First-principles data

When TlBiO2 in C2/c is calculated with DFT-r2SCAN, the modulus of elasticity in shear is 12 GPa and the modulus of elasticity in tension is 29 GPa.

We ran DFT-r2SCAN on monoclinic Cd₃Cu₂Y₄ in P2/m and found that its calculated density is 6.48 g/cm^3, its E_hull (compound itself excluded from the hull) is 31 meV atom⁻¹, its atomization energy per atom is 3.38 eV per atom and its DOS(EF) is 0.72 per eV per atom.

We ran DFT-r2SCAN on trigonal Mg₁₁N in P3̄m1 and found that its atomic volume is 20.8 Å3/atom.

When orthorhombic AlMgLaS₄ in Imma is calculated with DFT-r2SCAN, the magnetic moment is 0.00 μB/atom.

Experimentally, PrRu4P12 (Im-3) has a bulk modulus of 207 GPa (give or take 12, at room temperature, by x-ray diffraction under pressure, on a powder). When PrRu4P12 in Im-3 is calculated with DFT-r2SCAN, the K0 is 174 GPa.

We ran r²SCAN+rVV10 on orthorhombic WS₄ in Ibam and found that its calculated density is 5.03 g/cm^3, its E_hull (compound itself excluded from the hull) is 346 meV atom⁻¹, its atomization energy per atom is 4.34 eV per atom and its DOS(EF) is 0.42 per eV per atom.

In the lab, AgGaTe2 (I-42d) shows an electronic permittivity of 11 (chalcopyrite, along c). When chalcopyrite silver gallium telluride is calculated with r²SCAN+rVV10 with independent particles and HSE06's gap, the polarization anisotropy of the absorption onset is 0.18 eV, the independent-particle electronic dielectric constant is 9.22, the photovoltaic efficiency limit for an absorber thickness of 500 nm is 29.1 % and the absorption coefficient at 589 nm is 7.60 per μm.

When the cubic Sn₃PbTe₄(210) surface in Pm3̄m is calculated with r²SCAN+rVV10, the specific surface energy is 0.40 J/m2.